Computed values

* BaAl2O4 in P6_322, ε_[1-100] = +0.75%, uniaxial: r2SCAN lowest optical phonon at the zone centre (negative if imaginary) 56.57 cm⁻¹
* ZnCdSn2O6 in R3: PBEsol+U (remark: doubtful: it includes the strain energy of another functional's geometry) energy of mixing from ZnSnO3 and CdSnO3 in the R3c structure 12.11 meV/atom
* CaMgF4 in I41/a: HSE06 (remark: doubtful: it includes the strain energy of another functional's geometry) formation energy -3.84 eV/atom
* Ni2Ga2Sn in P-3m1, under biaxial strain of -3% in the (0001) plane: LDA density of states within about 0.2 eV of the Fermi level 0.251 states/eV per atom, energy relative to the unstrained cell 19.24 meV/atom, mean in-plane stress, positive in tension -6.952 GPa
* AgGaGeSe4 in I-4: PBEsol volume 24.4 Å³/atom
* CaCd3ZnTe5 in R3m: PBEsol formation energy -0.54 eV/atom
* Cs3Tl2InO6 in C2/m: r2SCAN (remark: doubtful) hole mass (harmonic mean over directions) 1.769 m_e
* Sr2SiF8 in C2/m: PBEsol+D3 formation energy -3.77 eV/atom
* HgHCl in P1: SG4 (remark: doubtful: it includes the strain energy of another functional's geometry) formation energy -0.27 eV/atom
* MgGeSe2 in P-3m1: PBEsol electron effective mass 0.15 m_e
* TiCo4Ag3 in I4/mmm: optB88-vdW calculated band gap 0.00 eV
* W2MoS6 in Cm, under biaxial strain of +2.4% in the (001) plane: HSE06+D3(BJ) calculated smallest direct gap 1.986 eV, energy relative to the unstrained cell 10.30 meV/atom, mean in-plane stress, positive in tension 3.884 GPa
* NbGe2 in Fddd: HSE06 calculated band gap 0.00 eV [measured: NbGe2 (phase not stated): band gap = 0 eV (metallic, no gap)]
* Cu2HgPbS4 in I-42m: LDA density of states within about 0.2 eV of the Fermi level 0.290 states/eV per atom
* SnMoO4 in I4_1md: optB86b-vdW (remark: not the ground state) magnetic moment 0.32 μB/atom
* Ga4CO4 in I-4, ε_[110] = +0.5%, uniaxial: r2SCAN volume 12.9 Å³/atom
* BaRuSb in P4/nmm: MACE-MPA-0 (machine-learned potential) elastic constant C44 20.35 GPa, Poisson's ratio (Hill average) 0.207, longitudinal speed of sound in a polycrystal 3.069 km/s, transverse speed of sound in a polycrystal 1.865 km/s, elastic Debye temperature 200.8 K
* Ba2BiNbO6 in R-3, under biaxial strain of +2% in the (0001) plane: PET-OMat-S (machine-learned potential) volume 16.7 Å³/atom
* Mg4CuGa in I422, -1.5% biaxial strain in the (100) plane: PBEsol volume 18.6 Å³/atom
* YTaO4 in P4/nbm: PBEsol calculated band gap 4.20 eV [measured: YTaO4 (P2/c): optical gap = 5.1 eV (at an unstated temperature, from absorption and luminescence, on a powder)]
* L21 HfCo2Ga: PBEsol lowest optical phonon at the zone centre (negative if imaginary) 190.9 cm⁻¹
* CdHg5S2Se4 in P1: PBEsol volume 27.5 Å³/atom
* Pd2PtCu in P4/mmm: EAM (force field) elastic constant C44 84.03 GPa, Poisson's ratio (Hill average) 0.354, longitudinal speed of sound in a polycrystal 4.291 km/s, transverse speed of sound in a polycrystal 2.038 km/s, elastic Debye temperature 282.9 K
* CuGa3As2Te2 in P-4m2, under biaxial strain of -0.5% in the (110) plane: PET-OMat-S+D3(BJ) (machine-learned potential) lowest optical phonon at the zone centre (negative if imaginary) 46.74 cm⁻¹
* Ga5P2Sb3 in I-4m2: r2SCAN formation energy -0.28 eV/atom
* Pb2Sn2Se2TeS in Cm: HSE06 calculated band gap 0.59 eV
* MgZrRuCu in P4mm: TM formation energy -0.18 eV/atom
* KAgGeCl6 in F-43m: r2SCAN+rVV10 electron effective mass 0.50 m_e
* TaZn6Al in P4/mmm: HSE06 volume 15.2 Å³/atom
* A15 V3Ir in Pm-3n, +1.5% uniaxial strain along [001]: r2SCAN+SOC density of states within about 0.2 eV of the Fermi level 0.533 states/eV per atom, energy relative to the unstrained cell 3.895 meV/atom, uniaxial stress, positive in tension 6.125 GPa
* Li2Ba2ZrSe3S2 in C2/m: r2SCAN formation energy -1.93 eV/atom
* Cd6SeS5 in P-62m: PET-OMat-S+D3(BJ) (machine-learned potential) bulk modulus 73 GPa